Crystal	Space group	Functional	Remark	Highest zone-center phonon [cm⁻¹]	experimental value
Be<sub>2</sub>Ru	#194	DFT-r2SCAN	without LO-TO splitting	798	-
Au<sub>2</sub>F<sub>6</sub>Pd	#2	r2SCAN+rVV10	without LO-TO splitting	588	-
PuBr3-type neodymium bromide	-	r2SCAN+rVV10	without LO-TO splitting	173	-
Ag6Mo2O7ClF3	P3m1	DFT-r2SCAN	without LO-TO splitting	854	-
La<sub>2</sub>MoO<sub>8</sub>Si	#14	DFT-r2SCAN	without LO-TO splitting	956	-
weberite-type O<sub>7</sub>TaY<sub>3</sub>	#20	DFT-r2SCAN	without LO-TO splitting	893	-
MgMn<sub>2</sub>Te<sub>4</sub>	#227	r2SCAN+rVV10	without LO-TO splitting	250	-
Na10EuSn12	I-43m	DFT-r2SCAN	without LO-TO splitting	171	-
CuF<sub>6</sub>MgRh	#102	DFT-r2SCAN	without LO-TO splitting	528	-
GaO<sub>3</sub>Sc	#185	DFT-r2SCAN	without LO-TO splitting	718	-
GaInSTe<sub>3</sub>Zn	#1	r2SCAN+rVV10	without LO-TO splitting	313	-
CrMg<sub>3</sub>N<sub>3</sub>	#63	DFT-r2SCAN	has imaginary modes; without LO-TO splitting	846	-
MgO<sub>6</sub>Ru<sub>2</sub>	#162	DFT-r2SCAN	without LO-TO splitting	644	-
KO<sub>8</sub>Se<sub>2</sub>Y	#12	DFT-r2SCAN	has imaginary modes; without LO-TO splitting	976	-
Au<sub>3</sub>Se<sub>4</sub>V	#215	r2SCAN+rVV10	without LO-TO splitting	282	-
AgO<sub>6</sub>PdTe	#163	DFT-r2SCAN	has imaginary modes; without LO-TO splitting	646	-
MnMoO<sub>3</sub>(SeO<sub>3</sub>)·H<sub>2</sub>O	#2	r2SCAN+U	without LO-TO splitting	3485	-
Na<sub>5</sub>O<sub>5</sub>Ta	#15	DFT-r2SCAN	without LO-TO splitting	764	-
Ag<sub>2</sub>Mn<sub>2</sub>S<sub>6</sub>Ta	#12	DFT-r2SCAN	has imaginary modes; without LO-TO splitting	375	-
ordered ZnSnSb<sub>1.5</sub>P<sub>0.5</sub>	#5	r2SCAN+rVV10	without LO-TO splitting	321	-
ordered Cd<sub>0.5</sub>Zn<sub>0.5</sub>Te	#122	r2SCAN+rVV10	without LO-TO splitting	181	-
SnSb2Te4	R-3m	r2SCAN+rVV10	without LO-TO splitting	166	highest zone-centre phonon = 162.4 cm⁻¹ (rhombohedral septuple-layer, single crystal, 300 K, Raman)
Bi<sub>4</sub>S<sub>9</sub>Y<sub>2</sub>	#165	r2SCAN+rVV10	without LO-TO splitting	320	-
K2NiF4-type rubidium tetrachlorocadmate	-	r2SCAN+rVV10	without LO-TO splitting	272	-
B-niobium(V) oxide	#15	DFT-r2SCAN	without LO-TO splitting	936	highest zone-centre phonon = 935 cm⁻¹ (B, 298 K)
monocalcium phosphate	#2	DFT-r2SCAN	has imaginary modes; without LO-TO splitting	3488	-
Cs2KMn3F12	C2/c	r2SCAN+U	without LO-TO splitting	690	-
La10S19	P42/n	DFT-r2SCAN	without LO-TO splitting	415	-
YAg3Sc2S6	C2/m	DFT-r2SCAN	has imaginary modes; without LO-TO splitting	346	-
AsCa<sub>2</sub>PZn	#36	DFT-r2SCAN	without LO-TO splitting	286	-
CuNbTe<sub>2</sub>	#11	DFT-r2SCAN	without LO-TO splitting	252	-
Ag<sub>2</sub>HgSe<sub>2</sub>SiTe<sub>2</sub>	#42	r2SCAN+rVV10	has imaginary modes; without LO-TO splitting	383	-